DFT results

CHGNet 0.3.0 (machine-learned potential) gives rock salt CrN (remark: not the ground state) a bulk modulus B0 of 162 GPa. As measured, it has a bulk modulus of 257 GPa (powder, 300 K, synchrotron X-ray diffraction in a large-volume press).